With r²SCAN, we obtain for BaNiZnCl$_{6}$ (barium nickel zinc chloride) (space group P312) a volume of 26.0 Å³/atom.
Calculations on HfAlC$_{2}$ (hafnium aluminum carbide) (space group P4/mmm) ([001] axis strained uniaxially by -2.4%) with r²SCAN yield a volume of 11.3 Å³/atom.
Calculations on Al1 Ga3 Nb1 Zr1 (space group R3m) with SCAN+rVV10 yield a volume of 15.9 Å³/atom.
With PET-OMAD-S (machine-learned potential), we obtain for NaGaGeSeS$_{3}$ (space group P1) a volume of 24.8 Å³/atom.
Calculations on Ba$_{2}$Bi$_{2}$O$_{5}$ (barium bismuth oxide) (space group Ima2) with r²SCAN yield a volume of 19.7 Å³/atom.
With HSE, we obtain for TaNbW$_{2}$C$_{3}$ (tantalum niobium tungsten carbide) (space group R3m) a volume of 11.7 Å³/atom.
Calculations on HfAu4 (space group I4/m) (+1% uniaxial strain along [001]) with r²SCAN yield a volume of 17.8 Å³/atom.
With r²SCAN, we obtain for CuSc2InN (space group P4/mmm) a volume of 16.1 Å³/atom.
With r²SCAN, we obtain for intermetallic HfTa$_{2}$ (space group P$\bar{6}$2m) a volume of 19.6 Å³/atom.
Calculations on intermetallic RhCu (space group P4/nmm) with GGA-PBEsol yield a volume of 12.5 Å³/atom.
Calculations on intermetallic LiNbIrIn (space group F$\bar{4}$3m) with PET-OMat-S (machine-learned potential) yield a volume of 16.1 Å³/atom.
Calculations on NaLiCu$_{2}$S$_{2}$ (sodium lithium copper sulfide) (space group Imm2) with HSE yield a volume of 16.7 Å³/atom.
With r²SCAN, we obtain for Sr$_{5}$Se$_{4}$Te (space group Immm) a volume of 32.2 Å³/atom.
As measured, RbYS2 (R-3m) has a volume of 26.95 Å³/atom (302 K, diffraction). Calculations on RbYS$_{2}$ (rubidium yttrium sulfide) (space group R3m) with r²SCAN yield a volume of 27.5 Å³/atom.
With SCAN+rVV10, we obtain for Ga$_{2}$SnPbSe$_{2}$ (gallium tin lead selenide) (space group R3m) (remark: doubtful: the cells may differ in a second way, such as a distortion that only some of them made, so their differences needn't come from the stated change) a volume of 26.0 Å³/atom.
Calculations on SrPdNi (space group Imma) with vdW-DF3-opt1 yield a volume of 18.0 Å³/atom.